{"formula": "YLuSi2O7", "sg": "C2", "xc": "GGA-PBEsol", "remark": "without LO-TO splitting", "ω_max(Γ) [cm⁻¹]": 1073}
{"formula": "Ga5SbAs6", "sg": "Pmm2", "xc": "GFN1-xTB (tight binding)", "remark": "without LO-TO splitting", "ω_max(Γ) [cm⁻¹]": 241}
{"formula": "TaP", "sg": "I41md", "experiment": "highest zone-centre phonon = 410.9 cm⁻¹ (non-centrosymmetric body-centred tetragonal (NbAs type), single crystal, 300 K, polarized micro-Raman)", "xc": "LDA", "remark": "without LO-TO splitting", "ω_max(Γ) [cm⁻¹]": 415}
{"formula": "Mg3HgF8", "sg": "Pmmm", "xc": "SevenNet-l3i5+D3(BJ) (machine-learned potential)", "remark": "without LO-TO splitting", "ω_max(Γ) [cm⁻¹]": 590}
{"formula": "Ta2PbLi2O7", "sg": "I4/mmm", "xc": "GGA-PBEsol", "remark": "without LO-TO splitting", "ω_max(Γ) [cm⁻¹]": 774}
{"formula": "GaAlN2", "sg": "P3m1", "case": "+1.5% biaxial strain in the (0001) plane", "xc": "GGA-PBEsol", "remark": "without LO-TO splitting", "ω_max(Γ) [cm⁻¹]": 804}
{"formula": "MoW3S8", "sg": "P-6m2", "case": "-1.5% biaxial strain in the (0001) plane", "xc": "PBE+D3(BJ)", "remark": "without LO-TO splitting", "ω_max(Γ) [cm⁻¹]": 473}
{"formula": "NiPt2Co", "sg": "Pmm2", "xc": "MACE-MPA-0 (machine-learned potential)", "remark": "without LO-TO splitting", "ω_max(Γ) [cm⁻¹]": 216}